Calculated properties

DFT (PBEsol) run on TaNbO5(010) surface (Cm), 5.8 Å slab finished: electron affinity χ = 3.8 eV
PBE+D3(BJ) run on HfZrSn2S8 (Pm), sheet, 2 layers finished: electron affinity χ = 5.3 eV
DFT (PBE) run on AlBN2 (P3m1), (11-20) surface, 5.7 Å film finished: electron affinity χ = 2.7 eV
DFT (PBE) run on Li2ClF(110) surface (P4/mmm), 11.9 Å slab (remark: doubtful: the cells may differ in a second way, such as a distortion that only some of them made, so their differences needn't come from the stated change) finished: electron affinity χ = 1.2 eV
HSE06@PBE run on PbBr2 (P63mc), sheet, 3 layers thick (remark: doubtful) finished: electron affinity χ = 4.0 eV
HSE06@PBE run on ordered Ge0.5Si0.5O2(010) surface (Cmmm), 15.3 Å slab finished: electron affinity χ = 5.0 eV
r2SCAN meta-GGA run on ordered Mg0.25Cd0.25Zn0.5O(010) surface (Amm2), 8.0 Å slab finished: electron affinity χ = 5.0 eV
DFT-LDA run on ordered HfSSe0.5Te0.5 (Pm), sheet, 1L finished: electron affinity χ = 5.2 eV
DFT (PBE) run on MgZnO2 (C2/m), (010) surface, 4.5 Å film finished: electron affinity χ = 4.4 eV
DFT (PBE) run on BiSeI(010) surface (Pnma), 4.2 Å slab finished: electron affinity χ = 4.0 eV [experiment: BiSeI (Pnma): electron affinity 4.1 eV (film, UPS ionisation energy minus the measured optical gap)]
RPBE run on ordered Sn0.5Ge0.5Te0.75Se0.25, sheet (remark: doubtful) finished: electron affinity χ = 3.2 eV
HSE06@PBE run on MoSSe (P-3m1), sheet, 2 layers thick finished: electron affinity χ = 4.2 eV
DFT-LDA run on AlCl3, Si substituting for Al in a sheet, 1 in 8 finished: electron affinity χ = 5.2 eV
HSE06@PBE run on Ge2BiSbTe5(010) surface (Cm), 12.1 Å slab finished: electron affinity χ = 3.8 eV
RPBE+D3 run on 4H-SnSe2, sheet, 3 layers thick finished: electron affinity χ = 5.2 eV [experiment: SnSe2 (P-3m1): electron affinity 5.18 eV (n-type)]
DFT (PBEsol) run on ordered PbS0.5Se0.5(11-20) surface (R-3m), 4.2 Å slab finished: electron affinity χ = 3.2 eV
rev-vdW-DF2 run on InI (Cmcm), sheet, 2 layers thick finished: electron affinity χ = 3.2 eV
r2SCAN+D3(BJ) run on BiSbS3 (R3m), sheet, 1L (remark: doubtful) finished: electron affinity χ = 5.1 eV
revTPSS run on CaMg2Bi2, (11-20) film, roughly 10 Å in thickness, outermost Bi sites occupied by N finished: electron affinity χ = 2.5 eV
BLYP run on ordered In0.5Ga0.25Al0.25P(010) surface (Cm), 10.0 Å slab finished: electron affinity χ = 3.9 eV
DFT-LDA run on ordered Si0.5Sn0.5(010) surface (Amm2), slab thickness 16.9 Å, H-passivated finished: electron affinity χ = 3.8 eV
DFT (PBE) run on Na3Cl2Br(11-20) surface (P-6m2), 8.0 Å slab finished: electron affinity χ = 2.4 eV
HSE06 hybrid DFT run on MgO, (001) film, thickness ≈ 8 Å finished: electron affinity χ = 1.3 eV
DFT (PBEsol) run on AgInGe2O6(11-20) surface (R-3), 10.4 Å slab finished: electron affinity χ = 5.7 eV